| Crystal | Space group | System | Method | Bulk modulus [GPa] | expt. |
|---|---|---|---|---|---|
| B2 BrCs | - | at 8 GPa | PET-OMAD-S (machine-learned potential) | 52 | BrCs (Pm-3m) at ambient pressure: bulk modulus 16.7 GPa |
| B2PN | Cm | - | GFN1-xTB (tight binding) | 231 | - |
| ordered Sc0.5Al0.5N | P3m1 | -4.5% biaxial strain in the (0001) plane | DFT (PBEsol) | 197 | - |
| ordered Ta0.5Nb0.5Ru | P4/mmm | - | DFT (PBEsol) | 255 | - |
| O8SnW3 | Immm | - | DFT (PBEsol) | 235 | - |
| Cr3V | Fm-3m | - | DFT (PBEsol) | 262 | - |
| 2H-SZn | - | - | DFT (PBEsol) | 79 | bulk modulus 76.4 GPa (single crystal) |
| Al2PSb | P-4m2 | -2% uniaxial strain along [100] | DFT (PBEsol) | 70 | - |
| alpha-LiGaO2 | R-3m | - | DFT (PBEsol) | 133 | - |
| C2HfSi | P3m1 | - | SevenNet-l3i5+D3(BJ) (machine-learned potential) | 167 | - |
| CdPb3Te4 | R-3m | - | PET-OMAD-S (machine-learned potential) | 43 | - |
| CuScSn | F-43m | - | DFT-LDA | 106 | - |
| PdBiSe | P213 | - | DFT (PBEsol) | 95 | - |
| AlPb3 | Pm-3m | - | DFT (PBE) | 41 | - |
| α-quartz BeF2 | P3121 | - | DFT (PBEsol) | 15 | BeF2 (amorphous): bulk modulus 19 GPa (adiabatic) |
| rock-salt ZnO | Fm-3m | - | DFT (PBEsol) | 188 | bulk modulus 202.5 GPa (powder, 300 K, high-pressure X-ray diffraction) |